First-principles data

Formula & Symmetry & Case & measured & Method & Remark & Result \\
\hline
intermetallic Ta$_5$V$_2$ & R-3m, rhombohedral & - & - & r2SCAN & - & mass density 14.22 g/cm³; mean nearest-neighbor separation 2.722 angstrom; length of lattice vector a 4.567 angstrom; unit-cell edge length c 19.52 angstrom; ⟨d$_{NN}$⟩ (V site, 8-fold coordination) 2.766 angstrom \\
intermetallic NbIrCo & P6$_3$/mmc, hexagonal & - & - & BEEF-vdW & - & atomic volume 14 Å³/atom \\
CSe$_2$ & P4$_2$/mnm, tetragonal & p = 0.5 GPa, P41212 before relaxation & - & G0W0+BSE & - & binding energy of the first direct exciton 1.590 eV \\
C15 PuRh$_2$ & - & - & - & PET-OMat-S (machine-learned potential) & without LO-TO splitting & highest Γ-point phonon frequency 278 cm-1 \\
intermetallic Pt$_2$In & P6$_3$/mmc, hexagonal & - & - & r²SCAN+SOC & - & atomic volume 17 Å³/atom \\
NiAg2Mn2O6 & R3 & - & - & HSE06 & - & magnetic moment per atom 0.2 μB per atom \\
rubidium erbium sulfide (RbErS$_2$) & R-3m, rhombohedral & uniaxial strain ∥ [1-100]: -2% & unstrained RbErS2 (R-3m): volume = 26.67 Å³/atom (293 K, diffraction) & PBEsol & - & atomic volume 26 Å³/atom \\
calcium cobalt fluoride (CaCoF$_5$) & Immm, orthorhombic & - & - & PBEsol & doubtful: it relaxed to a cell whose proportions differ from the given one's by over 8% & maximum local spin moment 2.917 μB \\
TiZnAl & P63/mmc & -1% uniaxial strain along [1-100] & - & MACE-MPA-0 (machine-learned potential) & - & atomic volume 15 Å³/atom \\
intermetallic CaPdMn & Imma, orthorhombic & - & - & SevenNet-0 (machine-learned potential) & not the ground state & K$_0$ 71 GPa \\
intermetallic V$_2$CoIn & Immm, orthorhombic & - & - & PET-OMat-S (machine-learned potential) & - & atomic volume 14 Å³/atom \\
NO$_3$Sr$_2$Ta & Immm, orthorhombic & 8 GPa & - & M11 & - & theoretical minimum direct band gap 7.021 eV \\
AsGePSnZn & P1, triclinic & ε$_{biax}$ = -2% in the (001) plane & - & PBEsol & - & DOS near E$_F$ (about ±0.2 eV) 0.075 states/eV per atom; strain energy per atom 7.272 meV/atom; average of the two in-plane principal stresses (tension taken as positive) -2.753 GPa \\
zirconium tantalum selenide (ZrTaSe$_4$) & C2/m, monoclinic & - & - & rev-vdW-DF2 & - & formation energy per atom -1.1 eV per atom \\
intermetallic Nb$_2$Ru$_5$Ir & Pmmm, orthorhombic & - & - & r2SCAN & - & DOS near E$_F$ (about ±0.2 eV) 1.010 states/eV per atom \\
intermetallic Pd$_2$Cu$_3$ & I4/mmm, tetragonal & - & - & PET-MAD-S 1.6 (machine-learned potential) & - & formation energy per atom -0.1 eV per atom \\
lead vanadium oxide (Pb$_2$V$_3$O$_8$) & C2/m, monoclinic & - & - & HSE06 & - & theoretical band gap 2.3 eV \\
GeN$_4$Y$_2$Zn & I-42m, tetragonal & - & - & vdW-DF2 & - & lowest zone-center optical phonon frequency (negative if imaginary) 103.9 cm-1 \\
LaCrRh6 & P4/mmm & - & - & PBEsol & - & atomic volume 15 Å³/atom \\
MoCu5 & P-62m & - & - & TM & - & atomic volume 12 Å³/atom \\
As$_4$B$_2$GaIn & Cm, monoclinic & - & - & r²SCAN-L & - & electron band mass 0.19 m0 \\
AgFPbSe & P4/nmm, tetragonal & - & - & LC-ωPBE & - & theoretical minimum direct band gap 6.851 eV \\
GePb$_2$Se$_4$ & P2$_1$/m, monoclinic & - & - & PBEsol & - & atomic volume 27 Å³/atom \\
C$_2$H$_8$ClNOGe & P-1, triclinic & - & - & r²SCAN+D3(BJ) & - & theoretical band gap 4.4 eV \\